Cu2Sb-type manganese aluminum germanide (space group P4/nmm, #129), ε_[100] = +1%, uniaxial by PET-OMat-S (machine-learned potential) -> atomic volume 15 Å³ per atom [experiment: unstrained MnAlGe (P4/nmm): volume = 15.15 Å³/atom (diffraction)]
Mn2Se3 (space group P21/m, #11) by MACE-MPA-0 (machine-learned potential) -> atomic volume 21 Å³ per atom
YPdAu4 (space group F-43m, #216) by HSE -> atomic volume 19 Å³ per atom
V6Ni3Pt (space group Amm2, #38), pressure: 4 GPa by r²SCAN -> atomic volume 12 Å³ per atom
Ta2GaC MAX phase (space group P63/mmc, #194), ε_[1-100] = +2.25%, uniaxial by r²SCAN -> atomic volume 14 Å³ per atom
LiSeO2F (space group P21/m, #11) by SevenNet-0 (machine-learned potential) (remark: doubtful: it relaxed to a cell whose proportions differ from the given one's by over 8%) -> atomic volume 15 Å³ per atom
K2NaGeOF5 (space group I4mm, #107), (110) plane strained biaxially by +1.5% by HSE -> atomic volume 15 Å³ per atom
Ta7Ru (space group Im-3m) by HSE12s -> atomic volume 17 Å³ per atom
MgZnPb (space group P63/mmc) by r2SCAN+SOC -> atomic volume 22 Å³ per atom
molybdenum ditelluride (MoTe2) (space group C2/m, #12) by r2SCAN+rVV10 -> atomic volume 26 Å³ per atom [experiment: MoTe2 (P63/mmc): volume = 24.96 Å³/atom (diffraction)]
V5RuGe2 (space group P-4m2, #115), ε_[100] = -0.8%, uniaxial by r2SCAN+SOC -> atomic volume 13 Å³ per atom
La2PtLi (space group Pmc21, #26) by PET-OMat-S (machine-learned potential) -> atomic volume 27 Å³ per atom